Simulation summary

With r2SCAN meta-GGA, we obtain for La2O2Te (space group I4/mmm) a computed smallest direct gap of 2.58 eV.
Calculations on the (11-23) surface of (SF3)(BF4) (space group R3m) with r2SCAN+rVV10 yield a specific surface energy of 0.18 J/m2.
Calculations on triclinic Na4Cu2TiSnO8 (space group P-1) with r2SCAN+U yield a lowest optical phonon frequency at Γ of 134 1/cm.
With Boltzmann equation in r2SCAN+U, we obtain for tetragonal Lu2BiGa3Mo2O12 (space group I4_1/acd) (temperature: 300) (remark: without scattering by spins) an average lattice thermal conductivity at 300 K (r2SCAN+U) of 3.35 W/(m K), a lattice thermal conductivity along the least conductive direction at 300 K (BTE, r2SCAN+U) of 3.27 W/(m K) and a ratio of κph along the most conductive direction to that along the least conductive (300 K, Boltzmann equation, r²SCAN+U) of 1.08.
Calculations on the (301) surface plane of tetragonal ZnMoO4 (zinc molybdenum oxide) (space group I-4) with r2SCAN meta-GGA yield a specific surface energy of 0.41 J/m2.
With r2SCAN meta-GGA, we obtain for trigonal Na2LiMgB6C6 (space group P312) a ΔHf of -0.18 eV/atom.
With a Pourbaix diagram (r2SCAN, with tabulated energies of ions and oxides), we obtain for MgHg2 (space group P6222) (pH: 7) a Gibbs free energy relative to the stable Pourbaix phases at 1.23 V and pH 7 of 2.60 eV/atom, a fraction of atoms, not counting oxygen and hydrogen, that pass into solution or the gas phase at pH 7 and a potential of 1.23 V of 100 % and a volume of O-bearing solid corrosion products normalized to the volume of material consumed (pH 7, 1.23 V) of 0.0.
With r2SCAN+rVV10, we obtain for Sn3Ge4Si (space group I-42m) a ΔHf of 0.04 eV/atom.
With HSE06 hybrid DFT, we obtain for NbPtGa (space group F-43m) a ΔHf of -0.76 eV/atom.
With HSE06 hybrid DFT, we obtain for TlPbTa3O7(TeO3)F2 (space group Cmc21) a computed band gap Eg of 5.06 eV.
With strained cells' stresses (r2SCAN), we obtain for Li2HfTiRhIrGeSi (space group R3m) (temperature: 900, bands: hse06, carriers: holes, doping: 19) a longitudinal modulus used as AMSET input of 271 GPa.
Calculations on trigonal BiHg2Te4 (space group P-3m1) with r2SCAN+rVV10 yield a ΔHf of -0.06 eV/atom.